| compound | space group | case | lab value | theory | remark | result |
|---|---|---|---|---|---|---|
| inyoite (CaB3O3(OH)5·4H2O) | - | - | - | r2SCAN meta-GGA | - | calculated electronic band gap 5.8 eV |
| alpha-BeBr2 | - | - | - | HSE06 hybrid DFT | - | calculated minimum vertical gap between the valence and conduction bands 6.54 eV |
| BiCdO2Cl | P21/m, no. 11 | - | - | r2SCANh | - | calculated minimum vertical gap between the valence and conduction bands 4.26 eV |
| hexagonal TaSi2 | - | - | volume = 14.47 Å³/atom (diffraction) | vdW-DF-cx | - | average volume per atom 14 A^3/atom |
| layered perovskite Nd2Ti2O7 | - | - | - | DFT-LDA | 4f levels left out | calculated electronic band gap 2.9 eV |
| Bi4Ge3O12 | I-43d | - | - | revPBE+D3 | - | bulk elastic modulus 56 GPa |
| GaN | - | - | band gap = 3.4 eV (wurtzite, optical) | HSEsol | - | calculated electronic band gap 3.3 eV |
| Hg3AsS4Br | P63mc, no. 186 | - | - | r2SCAN-L | - | E_form -0.3 eV atom⁻¹ |
| RbSb | P212121, no. 19 | - | - | r2SCAN meta-GGA | - | cohesive energy E_coh 2.22 eV atom⁻¹ |
| NaSi3BO8 | P-1, no. 2 | - | - | revPBE | - | E_form -2.5 eV atom⁻¹ |
| rock-salt SrSe | - | - | volume = 30.23 Å³/atom (diffraction) | r2SCAN+D4 | - | average volume per atom 31 A^3/atom |
| L12 ScRh3 | - | - | - | AM05 | - | magnetic moment per atom 0.0 μ_B/atom |
| cubic Laves phase LaRh2 | - | - | volume = 18.49 Å³/atom (diffraction) | vdW-DF-cx | - | average volume per atom 18 A^3/atom |
| CdSc2S4 thiospinel | - | - | - | BLYP | - | E_form -1.7 eV atom⁻¹ |
| CsCl-type LaAg | - | - | C44 = 20.9 GPa (270 K, elastic constant measurement) | BLYP | - | elastic modulus C33 60.9 GPa; elastic modulus C44 17.4 GPa; elastic modulus C66 17.4 GPa |
| Zr5Sn3 | P63/mcm, no. 193 | - | formation enthalpy = -569.6 kJ/mol (direct synthesis calorimetry) | DFT (PBEsol) | - | E_form -0.6 eV atom⁻¹ |
| infinite-layer LaNiO2 | - | - | - | B3LYP | - | elastic modulus C33 262 GPa; elastic modulus C44 30.7 GPa; elastic modulus C66 88.3 GPa |
| Ba3Cr2O8 | R-3m, no. 166 | - | - | r2SCAN+D4 | in its own antiferromagnetic order | magnetic moment per atom 0.0 μ_B/atom |
| 8H hexagonal perovskite LiBa4Ta3O12 | - | - | LiBa4Ta3O12 (8H): static permittivity = 28 (polycrystal, 298 K) | HSE06 hybrid DFT | - | static k value 39 |
| coloradoite (HgTe) | - | - | a = 6.429 Å (sphalerite, 298 K) | vdW-DF3-opt2 | - | a-axis length 6.577 Å |
| Heusler Ni2HfGa | - | - | a = 6.045 Å (diffraction) | DFT (PBEsol) | - | a-axis length 6.001 Å |
| C15 ZrFe2 | Fd-3m, no. 227 | - | bulk modulus = 129 GPa (polycrystal, sound velocities) | r2SCAN, Reuss's bound at 300 K | - | bulk elastic modulus 132 GPa |
| chalcopyrite ZnSiP2 | - | - | smallest direct gap = 2.96 eV (chalcopyrite, 298 K, at Gamma) | OFR2 | - | calculated minimum vertical gap between the valence and conduction bands 1.36 eV |
| B2 IrAl | - | - | a = 2.983 Å (CsCl type) | rev-vdW-DF2 | - | a-axis length 3.004 Å |
| Na3WO4Cl | P4/nmm, no. 129 | - | volume = 16.83 Å³/atom (293 K, diffraction) | r2SCAN meta-GGA | - | average volume per atom 16 A^3/atom |
| IrGe | Pnma, no. 62 | - | formation enthalpy = -66.2 kJ/mol (by direct synthesis calorimetry) | HSE06, corrected for spin-orbit coupling | - | E_form -0.4 eV atom⁻¹ |
| TiN | - | - | - | vdW-DF2 | without LO-TO splitting | ω_max(Γ) 459 cm^-1 |
| natalyite (NaVSi2O6) | - | - | - | BEEF-vdW | in its own antiferromagnetic order | magnetic moment per atom 0.0 μ_B/atom |
| rock-salt AgCl | Fm-3m | on the r2SCAN structure | smallest direct gap = 5.1 eV (roughly, at an unstated temperature, from the absorption edge) | GLLB-SC | - | calculated minimum vertical gap between the valence and conduction bands 4.26 eV |
| Nb5Ga3 | I4/mcm, no. 140 | - | volume = 16.78 Å³/atom (diffraction) | revPBE+D3 | - | average volume per atom 16 A^3/atom |
| 1T-TiS2 | P-3m1 | - | volume = 18.96 Å³/atom (diffraction) | vdW-DF-cx | - | average volume per atom 18 A^3/atom |
| La2MgTiO6 | P21/c | - | - | HSE06 hybrid DFT | of the electrons alone, at long wavelengths | refractive index n 2.11; birefringence Δn 0.0313 |